Relaxed structures from a DFT study of Fe on Hf's site in HfS2 (P-3m1)

They can include metastable forms and reference structures, such as a clean host or a free molecule. Learned potentials proposed many of the starting structures, and made any amorphous part.

A periodic cell (FeHf17S36, charge -2), relaxed in HSE06:
54
Lattice="10.8913 0 0 5.4457 9.4321 0 0 0 11.7602" pbc="T T T"
Hf 7.375 0.008 -0.001
Hf 9.125 3.059 0
Hf 3.697 6.375 0
Hf 7.217 6.365 0
Hf 8.971 9.431 0.001
Hf 10.904 6.293 0.087
S 10.891 2.001 1.391
S 3.646 2.103 1.419
S 7.249 2.107 1.421
S 5.452 5.223 1.421
S 9.061 5.228 1.422
S 12.736 5.222 1.421
S 7.176 8.43 1.391
S 10.894 8.417 1.419
S 14.614 8.437 1.394
S 10.893 4.189 4.448
S 9.075 7.339 4.445
S 12.709 7.339 4.447
S 1.818 1.049 4.452
S 9.078 1.05 4.453
S 5.446 1.051 4.455
S 3.635 4.19 4.456
S 7.26 4.191 4.454
S 5.449 7.336 4.452
Hf 0.003 0 5.88
Hf 7.264 0.001 5.88
Hf 1.815 3.142 5.881
Hf 5.448 3.143 5.891
Hf 9.077 3.144 5.881
Hf 3.633 6.29 5.88
Hf 7.264 6.289 5.879
Hf 10.891 6.288 5.869
Hf 9.075 9.431 5.881
S 3.63 2.093 7.313
S 7.265 2.094 7.315
S 10.891 2.096 7.308
S 5.448 5.244 7.312
S 9.08 5.241 7.307
S 12.704 5.242 7.304
S 7.262 8.383 7.309
S 10.893 8.38 7.305
S 14.523 8.384 7.308
S 5.451 1.021 10.338
S 3.614 4.209 10.337
S 7.28 4.204 10.336
S 10.893 4.206 10.345
S 9.093 7.328 10.345
S 12.703 7.332 10.348
S 1.73 0.998 10.361
S 9.168 1.004 10.361
S 5.455 7.435 10.367
Hf 5.444 3.138 11.675
Fe 10.893 0.006 11.758
Hf 1.767 3.052 11.758

A periodic cell (FeHf17S36, charge -2, net moment 4 μB), relaxed in HSE06:
54
Lattice="10.8913 0 0 5.4457 9.4321 0 0 0 11.7602" pbc="T T T"
Fe 0.003 0.002 0
Hf 7.342 0.003 0.007
Hf 3.671 6.344 0.018
Hf 7.235 6.343 0.011
Hf 10.902 6.298 0.067
S 3.638 2.103 1.422
S 7.257 2.11 1.429
S 10.897 2.104 1.422
S 5.454 5.218 1.435
S 9.077 5.232 1.43
S 12.715 5.227 1.432
S 7.28 8.376 1.44
S 10.891 8.401 1.429
S 14.507 8.371 1.442
S 1.818 1.048 4.448
S 5.445 1.048 4.45
S 7.264 4.194 4.448
S 10.892 4.191 4.449
S 5.452 7.338 4.449
S 9.077 7.338 4.444
S 9.08 1.05 4.45
S 3.633 4.19 4.453
S 12.706 7.338 4.451
Hf 0.004 0.001 5.88
Hf 7.264 0.004 5.881
Hf 1.814 3.14 5.881
Hf 5.452 3.143 5.885
Hf 9.076 3.144 5.882
Hf 3.636 6.291 5.878
Hf 7.266 6.289 5.879
Hf 10.888 6.288 5.876
Hf 9.075 9.43 5.879
S 3.634 2.094 7.31
S 7.264 2.096 7.316
S 10.89 2.095 7.311
S 5.45 5.241 7.31
S 9.076 5.239 7.313
S 12.707 5.241 7.306
S 7.262 8.382 7.311
S 10.893 8.384 7.309
S 14.524 8.386 7.309
S 5.454 1.031 10.331
S 1.838 1.062 10.318
S 9.065 1.057 10.321
S 3.63 4.206 10.328
S 7.268 4.201 10.331
S 10.891 4.216 10.324
S 5.448 7.329 10.338
S 9.089 7.322 10.331
S 12.706 7.329 10.338
Hf 1.783 3.089 11.742
Hf 5.443 3.134 11.693
Hf 9.111 3.09 11.749
Hf 9.003 9.428 11.753

A periodic cell (FeHf17S36, charge +1, net moment 3 μB), relaxed in DD-RSH-CAM:
54
Lattice="10.8913 0 0 5.4457 9.4321 0 0 0 11.7602" pbc="T T T"
Fe 0.005 0.003 0.006
Hf 9.094 3.149 0.04
Hf 5.453 3.154 0.014
Hf 9.089 9.418 0.044
Hf 12.684 3.152 0.079
S 10.891 2.04 1.427
S 7.262 2.092 1.438
S 5.445 5.266 1.421
S 9.066 5.261 1.444
S 12.738 5.283 1.44
S 7.211 8.425 1.388
S 10.924 8.376 1.445
S 14.582 8.438 1.354
S 3.649 2.101 1.462
S 1.82 1.044 4.443
S 9.075 1.046 4.436
S 5.445 1.053 4.443
S 3.637 4.185 4.449
S 7.255 4.187 4.444
S 10.894 4.187 4.436
S 5.452 7.334 4.438
S 9.069 7.338 4.432
S 12.715 7.34 4.427
Hf 7.258 0 5.877
Hf 1.816 3.142 5.881
Hf 5.451 3.14 5.895
Hf 9.074 3.144 5.874
Hf 3.632 6.289 5.878
Hf 7.263 6.284 5.884
Hf 10.889 6.291 5.864
Hf 5.445 9.43 5.879
Hf 9.083 9.429 5.881
S 3.626 2.09 7.331
S 7.269 2.09 7.328
S 10.887 2.095 7.32
S 5.444 5.243 7.324
S 9.084 5.242 7.312
S 12.703 5.246 7.31
S 7.264 8.384 7.32
S 10.896 8.378 7.316
S 14.518 8.385 7.318
S 5.421 1.059 10.316
S 3.61 4.151 10.324
S 7.281 4.173 10.315
S 10.9 4.17 10.338
S 9.088 7.343 10.325
S 12.697 7.336 10.298
S 5.456 7.392 10.331
S 1.761 0.997 10.411
S 9.135 1.01 10.372
Hf 7.258 0.018 11.718
Hf 3.662 6.29 11.681
Hf 7.251 6.288 11.718
Hf 10.896 6.279 11.75

A periodic cell (FeHf17S36, net moment 2 μB), relaxed in DD-RSH-CAM with forces of up to 0.10 eV/Å left:
54
Lattice="10.8913 0 0 5.4457 9.4321 0 0 0 11.7602" pbc="T T T"
Hf 3.613 0.001 0.009
Hf 7.293 0.003 0.001
Hf 3.648 6.309 0.012
Hf 7.259 6.303 0.012
Hf 10.896 6.297 0.004
S 10.896 2.033 1.386
S 3.636 2.103 1.436
S 7.272 2.102 1.433
S 5.453 5.234 1.445
S 9.086 5.236 1.442
S 12.708 5.231 1.438
S 7.217 8.413 1.416
S 10.892 8.395 1.441
S 14.573 8.412 1.42
S 1.821 1.046 4.443
S 9.075 1.047 4.444
S 5.445 1.052 4.443
S 3.638 4.189 4.447
S 7.256 4.191 4.445
S 10.892 4.189 4.433
S 5.449 7.331 4.445
S 9.073 7.337 4.429
S 12.709 7.337 4.432
Hf 1.815 3.144 5.879
Hf 5.448 3.14 5.891
Hf 9.076 3.147 5.879
Hf 7.267 6.288 5.882
Hf 10.89 6.289 5.868
Hf 14.52 6.288 5.881
Hf 5.448 9.429 5.881
Hf 9.08 9.425 5.88
Hf 12.703 9.43 5.879
S 3.625 2.089 7.325
S 7.269 2.09 7.326
S 10.891 2.096 7.316
S 5.448 5.243 7.322
S 9.084 5.242 7.318
S 12.699 5.242 7.315
S 7.266 8.383 7.321
S 10.893 8.375 7.319
S 14.519 8.385 7.318
S 1.763 1.016 10.348
S 5.451 1.043 10.326
S 9.127 1.024 10.341
S 3.638 4.201 10.32
S 7.26 4.2 10.312
S 10.898 4.206 10.318
S 9.077 7.338 10.329
S 12.715 7.336 10.328
S 5.451 7.392 10.36
Hf 1.816 3.133 11.748
Hf 9.081 3.136 11.74
Hf 5.452 3.144 11.759
Fe 5.446 9.427 11.758

A periodic cell (FeHf17S36, net moment 4 μB), relaxed in DD-RSH-CAM with forces of up to 0.16 eV/Å left:
54
Lattice="10.8913 0 0 5.4457 9.4321 0 0 0 11.7602" pbc="T T T"
Fe 0.002 0 0.002
Hf 5.439 3.142 -0.001
Hf 7.269 6.296 0.041
Hf 10.906 6.292 0.003
Hf 12.688 3.147 0.051
Hf 9.07 9.405 0.099
S 10.884 2.033 1.388
S 7.271 2.084 1.401
S 5.431 5.238 1.436
S 9.091 5.217 1.445
S 12.729 5.27 1.443
S 7.222 8.404 1.439
S 10.954 8.385 1.44
S 14.594 8.431 1.355
S 3.643 2.113 1.468
S 1.818 1.048 4.442
S 9.078 1.046 4.441
S 5.445 1.051 4.446
S 3.634 4.189 4.447
S 7.26 4.191 4.444
S 10.893 4.189 4.436
S 5.451 7.335 4.443
S 9.075 7.335 4.437
S 12.712 7.338 4.436
Hf 0.003 -0.001 5.88
Hf 7.264 0.001 5.881
Hf 1.814 3.142 5.879
Hf 5.448 3.144 5.888
Hf 9.078 3.144 5.877
Hf 3.634 6.288 5.88
Hf 7.263 6.287 5.883
Hf 10.892 6.286 5.871
Hf 9.076 9.428 5.879
S 3.626 2.091 7.324
S 7.266 2.095 7.321
S 10.89 2.095 7.317
S 5.447 5.242 7.323
S 9.081 5.24 7.317
S 12.706 5.241 7.313
S 7.263 8.384 7.321
S 10.894 8.379 7.314
S 14.524 8.383 7.317
S 5.392 1.048 10.322
S 9.122 1.032 10.318
S 3.619 4.167 10.318
S 7.25 4.218 10.312
S 10.915 4.197 10.324
S 12.702 7.32 10.292
S 1.748 1.003 10.413
S 9.075 7.349 10.36
S 5.463 7.401 10.366
Hf 7.281 0.027 11.663
Hf 9.072 3.139 11.714
Hf 3.661 6.296 11.71

A periodic cell (FeHf17S36, charge -1, net moment 1 μB), relaxed in DD-RSH-CAM:
54
Lattice="10.8913 0 0 5.4457 9.4321 0 0 0 11.7602" pbc="T T T"
Fe 0.004 0.001 0
Hf 9.106 3.103 0.001
Hf 12.68 3.102 0.004
Hf 9.026 9.428 0.003
Hf 10.9 6.292 0.06
S 10.894 2.006 1.384
S 3.647 2.104 1.419
S 7.25 2.106 1.419
S 5.45 5.222 1.419
S 9.065 5.232 1.436
S 12.729 5.233 1.438
S 7.183 8.428 1.381
S 10.896 8.405 1.438
S 14.612 8.434 1.376
S 5.447 1.053 4.449
S 3.636 4.19 4.449
S 10.894 4.19 4.444
S 5.446 7.334 4.45
S 9.077 7.338 4.444
S 12.711 7.338 4.442
S 9.075 1.049 4.45
S 1.82 1.051 4.451
S 7.258 4.189 4.45
Hf 0.002 0 5.88
Hf 3.634 -0.001 5.88
Hf 1.818 3.147 5.881
Hf 5.445 3.144 5.888
Hf 9.078 3.146 5.88
Hf 3.63 6.286 5.879
Hf 7.264 6.287 5.88
Hf 10.895 6.289 5.872
Hf 12.705 9.431 5.88
S 3.629 2.094 7.317
S 7.264 2.094 7.315
S 10.894 2.098 7.311
S 5.447 5.243 7.315
S 9.083 5.243 7.31
S 12.704 5.243 7.312
S 7.265 8.383 7.311
S 10.893 8.378 7.311
S 14.521 8.382 7.309
S 5.449 1.028 10.322
S 3.616 4.2 10.322
S 7.28 4.201 10.324
S 10.895 4.211 10.341
S 9.095 7.327 10.341
S 12.698 7.329 10.341
S 1.734 0.999 10.384
S 9.162 1.005 10.379
S 5.451 7.428 10.377
Hf 5.446 3.14 11.7
Hf 7.319 0.004 11.758
Hf 3.667 6.331 11.755
Hf 7.24 6.329 11.759

A periodic cell (FeHf17S36, charge -1, net moment 3 μB), relaxed in DD-RSH-CAM:
54
Lattice="10.8913 0 0 5.4457 9.4321 0 0 0 11.7602" pbc="T T T"
Fe 0.004 0.001 0
Hf 10.907 6.304 0.036
Hf 9.02 9.418 0.018
Hf 9.111 3.134 0.075
Hf 12.66 3.126 0.092
S 7.242 2.092 1.446
S 5.448 5.24 1.395
S 9.05 5.277 1.442
S 12.75 5.285 1.437
S 7.221 8.382 1.397
S 10.908 8.4 1.437
S 14.583 8.4 1.373
S 3.654 2.092 1.455
S 10.89 2.133 1.5
S 5.446 1.05 4.447
S 1.818 1.052 4.446
S 9.079 1.051 4.446
S 3.632 4.189 4.443
S 7.263 4.191 4.443
S 10.893 4.193 4.441
S 5.449 7.335 4.443
S 9.078 7.336 4.439
S 12.709 7.337 4.44
Hf 0.003 0 5.88
Hf 7.264 0 5.88
Hf 5.448 3.146 5.883
Hf 9.081 3.147 5.881
Hf 12.705 3.147 5.882
Hf 3.634 6.286 5.878
Hf 7.264 6.287 5.879
Hf 10.893 6.286 5.876
Hf 9.076 9.429 5.88
S 3.63 2.094 7.318
S 7.265 2.096 7.318
S 10.893 2.096 7.318
S 5.449 5.241 7.317
S 9.079 5.243 7.319
S 12.708 5.243 7.317
S 7.263 8.381 7.316
S 10.893 8.381 7.314
S 14.524 8.381 7.314
S 5.437 1.033 10.323
S 3.595 4.148 10.323
S 7.294 4.156 10.319
S 5.454 7.3 10.261
S 9.103 7.34 10.313
S 12.689 7.341 10.304
S 1.762 1.033 10.387
S 9.123 1.051 10.363
S 10.896 4.194 10.364
Hf 7.325 0.014 11.742
Hf 5.438 3.128 11.724
Hf 3.683 6.308 11.668
Hf 7.234 6.299 11.684

A periodic cell (FeHf17S36, charge -1, net moment 5 μB), relaxed in DD-RSH-CAM:
54
Lattice="10.8913 0 0 5.4457 9.4321 0 0 0 11.7602" pbc="T T T"
Fe 0.004 0.001 0
Hf 7.303 0.002 0
Hf 9.105 3.107 0.003
Hf 12.685 3.112 -0.001
Hf 3.658 6.321 0
Hf 10.899 6.294 0.041
Hf 9.042 9.431 -0.001
S 10.897 2.049 1.411
S 3.643 2.102 1.43
S 7.255 2.101 1.43
S 5.449 5.223 1.432
S 9.07 5.237 1.432
S 12.719 5.235 1.438
S 7.228 8.408 1.408
S 10.893 8.397 1.442
S 14.558 8.403 1.408
S 1.817 1.048 4.445
S 5.448 1.049 4.445
S 9.078 1.047 4.443
S 3.635 4.191 4.447
S 7.261 4.19 4.448
S 10.894 4.191 4.445
S 5.447 7.338 4.442
S 9.076 7.338 4.443
S 12.712 7.339 4.439
Hf 0.001 0 5.88
Hf 3.631 0.002 5.881
Hf 7.266 0.001 5.879
Hf 1.818 3.141 5.882
Hf 5.447 3.141 5.887
Hf 9.079 3.14 5.881
Hf 3.634 6.29 5.878
Hf 7.26 6.29 5.878
Hf 10.896 6.291 5.874
S 3.631 2.095 7.322
S 7.264 2.094 7.32
S 10.894 2.095 7.317
S 5.447 5.24 7.317
S 9.08 5.241 7.31
S 12.708 5.241 7.313
S 7.263 8.385 7.315
S 10.894 8.385 7.314
S 14.523 8.384 7.315
S 5.451 1.036 10.318
S 3.625 4.198 10.322
S 7.275 4.196 10.328
S 10.894 4.209 10.328
S 9.089 7.332 10.33
S 12.701 7.331 10.33
S 5.447 7.384 10.35
S 1.786 1.03 10.352
S 9.116 1.025 10.352
Hf 5.445 3.138 11.719
Hf 7.239 6.325 11.757

A periodic cell (FeHf17S36, charge -2), relaxed in DD-RSH-CAM:
54
Lattice="10.8913 0 0 5.4457 9.4321 0 0 0 11.7602" pbc="T T T"
Fe 0.003 0.003 0
Hf 7.363 0.003 0.001
Hf 9.132 3.068 -0.001
Hf 3.689 6.372 0.001
Hf 7.218 6.364 0
Hf 8.982 9.428 0
Hf 10.902 6.292 0.08
S 10.893 2.033 1.416
S 3.644 2.106 1.424
S 7.254 2.11 1.426
S 5.45 5.215 1.429
S 9.06 5.23 1.431
S 12.736 5.226 1.431
S 7.208 8.414 1.413
S 10.894 8.413 1.432
S 14.584 8.419 1.416
S 9.078 1.048 4.443
S 1.816 1.05 4.446
S 5.448 1.051 4.449
S 3.632 4.192 4.446
S 7.261 4.19 4.448
S 10.893 4.19 4.441
S 5.446 7.337 4.443
S 9.078 7.337 4.443
S 12.711 7.337 4.439
Hf 0.001 0 5.88
Hf 3.63 0.001 5.881
Hf 1.815 3.144 5.881
Hf 5.444 3.146 5.888
Hf 9.08 3.142 5.881
Hf 3.633 6.29 5.879
Hf 7.26 6.29 5.879
Hf 10.897 6.287 5.872
Hf 12.712 9.43 5.879
S 3.629 2.095 7.32
S 7.263 2.094 7.316
S 10.894 2.095 7.317
S 5.446 5.244 7.319
S 9.079 5.242 7.312
S 12.708 5.241 7.315
S 7.262 8.384 7.316
S 10.893 8.381 7.313
S 14.524 8.382 7.317
S 1.761 1.016 10.344
S 5.451 1.016 10.327
S 9.137 1.02 10.346
S 3.61 4.208 10.332
S 7.285 4.203 10.331
S 10.894 4.216 10.328
S 9.094 7.324 10.334
S 12.698 7.328 10.335
S 5.452 7.402 10.344
Hf 5.446 3.135 11.679
Hf 12.655 3.065 11.758

A periodic cell (FeHf17S36, charge -2, net moment 4 μB), relaxed in DD-RSH-CAM:
54
Lattice="10.8913 0 0 5.4457 9.4321 0 0 0 11.7602" pbc="T T T"
Fe 0.004 0.001 -0.001
Hf 7.336 0.003 0.006
Hf 3.666 6.34 0.017
Hf 7.237 6.34 0.01
Hf 10.901 6.294 0.066
S 3.643 2.104 1.427
S 7.253 2.11 1.433
S 10.898 2.121 1.429
S 5.454 5.219 1.439
S 9.077 5.231 1.435
S 12.714 5.226 1.437
S 7.294 8.368 1.446
S 10.891 8.4 1.432
S 14.494 8.364 1.451
S 5.449 1.048 4.449
S 9.079 1.048 4.445
S 1.815 1.05 4.447
S 3.63 4.194 4.445
S 7.265 4.192 4.448
S 10.894 4.192 4.444
S 5.446 7.338 4.445
S 9.08 7.335 4.447
S 12.709 7.336 4.443
Hf 0.001 0 5.88
Hf 3.629 0.001 5.88
Hf 1.816 3.144 5.882
Hf 5.445 3.147 5.883
Hf 9.081 3.141 5.881
Hf 3.632 6.29 5.878
Hf 7.26 6.291 5.879
Hf 10.897 6.286 5.877
Hf 12.713 9.429 5.88
S 3.632 2.096 7.315
S 7.262 2.095 7.312
S 10.895 2.094 7.316
S 5.445 5.242 7.315
S 9.077 5.24 7.312
S 12.711 5.24 7.316
S 7.261 8.385 7.314
S 10.893 8.384 7.312
S 14.525 8.382 7.316
S 5.453 1.034 10.328
S 1.851 1.069 10.308
S 9.051 1.064 10.313
S 3.631 4.206 10.322
S 7.267 4.201 10.325
S 10.891 4.213 10.322
S 5.447 7.312 10.33
S 9.091 7.323 10.328
S 12.702 7.329 10.334
Hf 1.789 3.092 11.743
Hf 5.444 3.139 11.695
Hf 9.107 3.092 11.75
Hf 9.008 9.431 11.754

A periodic cell (FeHf17S36, net moment 4 μB), relaxed in DD-RSH-CAM with forces of up to 0.15 eV/Å left:
54
Lattice="10.8913 0 0 5.4457 9.4321 0 0 0 11.7602" pbc="T T T"
Hf 5.463 3.153 0.003
Hf 12.719 3.204 0.053
Hf 9.117 9.407 0.09
S 10.917 2.002 1.33
S 7.291 2.094 1.412
S 9.076 5.225 1.411
S 5.455 5.257 1.432
S 12.718 5.274 1.449
S 7.194 8.432 1.368
S 14.537 8.395 1.422
S 3.656 2.119 1.458
S 10.932 8.374 1.456
S 1.818 1.049 4.442
S 9.082 1.056 4.446
S 10.887 4.188 4.439
S 5.46 7.334 4.448
S 9.07 7.333 4.44
S 12.705 7.336 4.443
S 5.444 1.054 4.452
S 3.637 4.187 4.453
S 7.264 4.195 4.456
Hf 0.002 0 5.878
Hf 7.266 0 5.878
Hf 5.455 3.147 5.894
Hf 9.078 3.147 5.888
Hf 12.701 3.145 5.876
Hf 3.633 6.292 5.877
Hf 7.265 6.289 5.896
Hf 10.889 6.286 5.874
Hf 9.076 9.424 5.877
S 3.622 2.09 7.321
S 7.267 2.092 7.323
S 10.896 2.093 7.321
S 5.444 5.246 7.323
S 9.084 5.242 7.325
S 12.707 5.244 7.309
S 7.262 8.39 7.325
S 10.895 8.382 7.31
S 14.525 8.386 7.311
S 9.104 1.019 10.312
S 5.417 1.05 10.343
S 3.632 4.177 10.33
S 7.264 4.201 10.3
S 10.923 4.203 10.318
S 12.707 7.327 10.307
S 5.447 7.365 10.323
S 9.09 7.361 10.339
S 1.729 1.004 10.463
Hf 7.311 0 11.722
Hf 9.083 3.126 11.701
Hf 3.665 6.336 11.741
Hf 7.252 6.301 11.741
Hf 10.894 6.292 11.756
Fe 16.231 9.353 11.752
